Compound, Symmetry, Theory, Remark, E_f [eV atom⁻¹], experiment
EuIr2Sb2, "I4/mmm, tetragonal", HSE06, doubtful: it includes the strain energy of another functional's geometry, -0.57, -
SrGa6, Pm-3m, vdW-DF2, -, 0.07, -
TiPt7, "I4/mmm, tetragonal", r2SCAN, -, -0.51, -
CdGeCl6, R-3, HSE06, -, -0.85, -
Au2Pb5, "R-3m, rhombohedral", MACE-MPA-0 (machine-learned potential), -, -0.02, -
CdGaSbTe, R3m, PET-OMAD-S (machine-learned potential), -, -0.23, -
CdGd3O, "R-3m, rhombohedral", HSE06, -, -1.28, -
Y6AlN7, "I4/mmm, tetragonal", PET-OMat-S (machine-learned potential), -, -1.59, -
Ag2I4BrCl, "Pm, monoclinic", HSE06, -, -0.35, -
HfZrTi2Fe2Ru2, "P-4m2, tetragonal", r2SCAN, -, -0.42, -
CdSnBr6, P3, PBEsol+D3, doubtful: it includes the strain energy of another functional's geometry, -0.96, -
Ti2Au2AlGa, "P-4m2, tetragonal", RPA@r²SCAN, -, -0.40, -
CoAlNO, "Pmc21, orthorhombic", r2SCAN, not the ground state, -1.46, -
Sn2GeSi5, Amm2, PBEsol, -, 0.12, -
Cu3AuTe2, "I4132, cubic", r2SCAN, -, 0.06, -
Mg2Ni, "I4/mcm, tetragonal", PBEsol, -, -0.15, "Mg2Ni (P6222): formation enthalpy = -36.3 kJ/mol, or -0.1254 eV/atom (calorimetry)"